DFT results

formula & space group & system & experiment & functional & remark & result \\
\hline
NbMn$_2$ & P6$_3$/mmc & - & - & DFT (PBEsol) & - & bulk modulus 246 GPa \\
SrHf$_2$O$_5$ & Immm & - & - & r2SCAN meta-GGA & - & energy of formation -3.53 eV per atom \\
CaB$_2$H$_8$ & Ccce & - & - & HSE06 hybrid DFT & - & calculated band gap 0.89 eV \\
Zr$_3$CoZn & P4/mmm & - & - & r2SCAN meta-GGA & the magnetic order is undecided & net moment 0.20 μB per atom \\
Mn2YSi2C & P4/mmm, tetragonal & - & - & r2SCAN meta-GGA & - & net moment 0.00 μB per atom \\
Ba$_2$Sn & Fm$\bar{3}$m & - & - & the RPA on formation and cohesion (on r2SCAN's orbitals) & from white Sn & formation energy by the RPA -0.67 eV per atom \\
Sn$_2$VO$_3$(BO$_3$) & Pc & - & - & r2SCAN+rVV10 & - & density 5.63 g/cm³; energy above competing phases 53 meV/atom; cohesive energy 5.70 eV/atom; states at Fermi level 0.19 per eV per atom \\
Na$_2$MnCr$_2$Se$_6$ & C2/m & - & - & r2SCAN meta-GGA & - & energy of formation -0.98 eV per atom \\
TiGe$_2$O$_6$ & Pbcn & - & - & r2SCAN+U & - & energy of formation -2.35 eV per atom \\
BiCdO2Br & I4mm & - & - & r2SCAN+rVV10 & - & net moment 0.00 μB per atom \\
FeRhO3 & R3m & - & - & r2SCAN+U & - & density 6.40 g/cm³; energy above competing phases 29 meV/atom \\
VMnC & P4/nmm & - & - & r2SCAN meta-GGA & - & shear modulus 90 GPa; Young's modulus 222 GPa \\
Ba$_2$CoNi$_4$Ge$_4$ & C2/m & (001) slab & - & r2SCAN meta-GGA & - & work function 2.01 eV \\
La$_2$ScAlO$_6$ & P2$_1$/c & - & - & r2SCAN meta-GGA & - & volume 12.1 Å³ per atom \\
Sr3Cu2O4 & C2/m & - & - & r2SCAN meta-GGA & - & energy of formation -2.05 eV per atom \\
GeI2 & Fd-3m & - & GeI2 (P-3m1): band gap = 2.59 eV (optical measurement) & HSE06 hybrid DFT & - & calculated least direct gap 3.01 eV \\
ordered Cs$_2$SbI$_{0.5}$Br$_{0.5}$Cl$_5$ & P4mm & (101) slab & - & r2SCAN meta-GGA & - & surface energy 0.08 J/m² \\
Al$_3$Sn$_2$F$_{17}$ & C2/m & - & - & HSE06 hybrid DFT & - & calculated band gap 6.15 eV \\
AlSeF$_7$ & P3 & - & - & r2SCAN meta-GGA & - & net moment 0.00 μB per atom \\
Sr2CrMn2P2O2 & I4/mmm & - & - & r2SCAN meta-GGA & - & volume 16.7 Å³ per atom \\
YNi$_2$F$_7$ & P2$_1$2$_1$2$_1$ & - & - & r2SCAN+U & - & net moment 0.00 μB per atom \\
beta-thallium triborate & - & - & - & r2SCAN+rVV10 & - & shear modulus 18 GPa; Young's modulus 47 GPa \\
MgIn2GeO6 & R3 & - & - & r2SCAN+U & - & energy of formation -2.12 eV per atom \\
Fe$_2$NbSb & Fm$\bar{3}$m & - & - & r2SCAN+rVV10 & - & largest atomic moment 1.77 μB; magnetisation 0.00 T; size of the spin polarisation at Fermi level 0.00 %; lead of parallel spins over the best other order -31 meV per magnetic atom \\
MnGeS3 & P-1 & - & - & r2SCAN+rVV10 & - & density 3.54 g/cm³; energy above competing phases 39 meV/atom; cohesive energy 4.01 eV/atom \\
Mg$_2$Ga$_2$O$_5$ & C2/m & no spin & - & r2SCAN meta-GGA & - & energy of formation -2.46 eV per atom \\
Pt$_2$O$_2$(SeO$_3$) & P2$_1$/m & - & - & r2SCAN+rVV10 & - & calculated least direct gap 0.14 eV \\
MnWO7Se & P2_1/c, monoclinic & - & - & r2SCAN+U+rVV10 & - & net moment 0.00 μB per atom \\
LaSc3InN5 & P-3 & - & - & r2SCAN meta-GGA & - & volume 13.7 Å³ per atom \\
Be$_2$B$_2$O$_5$ & C2 & - & - & r2SCANh & - & volume 6.9 Å³ per atom \\
romarchite (tin monoxide) & - & - & - & r2SCAN+rVV10 & with spin-orbit coupling & energy above competing phases 45 meV/atom \\
Al$_2$HfS$_5$ & I4$_1$/amd & - & - & r2SCAN+rVV10 & - & volume 20.1 Å³ per atom \\